First-principles data

| compound | space group | case | theory | remark | result | observed |
|---|---|---|---|---|---|---|
| Ca3HfZr2N6(100) slab | C2/m, monoclinic | 7.0 Å film | DFT (r2SCAN) | - | surface energy per unit area 1.1 J/m^2 | - |
| RuIr2NiAl4 | P4mm, tetragonal | Pt_Ir center (14-fold site), 1 in 8 | DFT (r2SCAN) | - | density of states N(E) averaged over approximately EF ± 0.4 eV 0.267 states/eV per atom | - |
| zinc oxide(11-20) slab | R3m, rhombohedral | 8.1 Å film | HISS | - | electron affinity χ 3.7 eV | ZnO (P63mc): electron affinity 4.38 eV ((11-20) face) |
| Cd2Zn2SSe3 | Amm2 | P substituting for Se (site 2 of 2), 1 in 12 | DFT (r2SCAN) | - | theoretical largest Eg near the Fermi energy 1.236 eV; theoretical HOMO-LUMO gap 0.000 eV | - |
| WCoPt2 | I4/mmm, tetragonal | - | EAM (force field) | - | modulus of rigidity (Hill average) 47.24 GPa; Young's modulus (Voigt–Reuss–Hill average) 133.0 GPa; elastic modulus C11 253.1 GPa; elastic modulus C12 236.0 GPa; elastic modulus C13 220.0 GPa; elastic modulus C33 310.0 GPa | - |
| zinc-blende gallium arsenide | - | vanadium atom occupying a Ga lattice site, 1 in 16 | DFT (LDA) | doubtful: it includes the strain energy of another functional's geometry | substitution energy 1.7 eV | - |
| Ti2Fe2Rh2GaAl | P-4m2, tetragonal | Sc_Ti center (site 2 of 2), 1 in 8 | DFT (PBEsol) | - | theoretical HOMO-LUMO gap 0.000 eV | - |
| Mn2AuC | R-3m | (11-20) surface, 4.3 Å film | WC | doubtful: it includes the strain energy of another functional's geometry | surface energy per unit area 2.4 J/m^2 | - |
| MnGa | R-3m, rhombohedral | Cu_Mn center (site 1 of 3), 1 in 13 | hybrid DFT (HSE06) | - | density of states N(E) averaged over approximately EF ± 0.4 eV 0.360 states/eV per atom; electron spin polarization in an energy window around EF -64.45 %; net spin magnetic moment per cell 39.78 Bohr magnetons; maximum atom-resolved spin moment 3.636 Bohr magnetons | - |
| AgCd2GaSe4 | Pm, monoclinic | Ge_Ga center, 1 in 4 | DFT (r2SCAN) | - | substitution energy 1.2 eV | - |
| NbO-type tungsten mononitride(110) slab | - | 9.6 Å film | hybrid DFT (HSE06) | - | work function 3.5 eV | WN (phase not stated): work function 5 eV |
| Nb2AlC MAX phase | - | Fe_Al center, 25% Fe | DFT (r2SCAN) | - | density of states N(E) averaged over approximately EF ± 0.4 eV 0.404 states/eV per atom; electron spin polarization in an energy window around EF -6.41 %; net spin magnetic moment per cell 1.708 Bohr magnetons; maximum atom-resolved spin moment 2.551 Bohr magnetons | - |